formula, space group, case, method, remark, result, experiment
cubic TiC, #225, same cell size and shape as VC, PBE, -, incompressibility 398 GPa, "unstrained TiC (Fm-3m): bulk modulus 241 GPa (single crystal, 298 K)"
Mn2AlB2 MAB phase, #65, "AFM, alternating (001) planes", LDA, -, D(E) averaged from about 0.4 eV below to about 0.4 eV above E_F 0.564 states/eV per atom; largest on-site spin moment 0.622 Bohr magnetons, "Mn2AlB2 (Cmmm): ordered moment 0.71 μB (for Mn, at 1.6 K, by neutron diffraction)"
rock-salt InN, #225, same cell size and shape as ScN, PBE, -, incompressibility 282 GPa, unstrained InN (Fm-3m): bulk modulus 170 GPa
hexagonal NiFe, #187, -, PBE, -, average volume per atom 11.3 Å³/atom, NiFe (P4/mmm): volume 11.49 Å³/atom (diffraction)
Ti3C2Al, P63/mmc, -, r2SCAN, -, ΔH_f -0.92 eV/atom, -
tetragonal Sn5Cu3O8, #99, -, rev-vdW-DF2, -, average volume per atom 16.5 Å³/atom, -
monoclinic SeS2, #5, (010)-plane biaxial strain: -2%, PBE+D3(BJ), -, average volume per atom 23.4 Å³/atom, -
SiO2, I-4, -, LDA, doubtful, CBM effective mass 2.03 m₀, "SiO2 (amorphous): electron mass 0.5 m_e (film, tunnelling effective mass, thermally grown thin oxide, Fowler-Nordheim tunnelling)"
monoclinic Bi2Mn4O11, #12, -, PBE+U, -, largest on-site spin moment 3.050 Bohr magnetons, -
tetragonal Ti2Ga2SnGe, #99, +0.5% [110] uniaxial strain, PBEsol, -, average transverse strain -0.083 %, -
orthorhombic SiGe, #40, "uniaxial ε_[010] = +2%, ε_⊥ = 0", PBEsol, -, total energy per atom referenced to zero strain 3.612 meV atom⁻¹; σ_uniaxial (tensile > 0) 2.688 GPa, -
trigonal Hg2SSe, #156, (0001)-plane biaxial strain: -1%, WC, -, calculated band gap 0.00 eV, -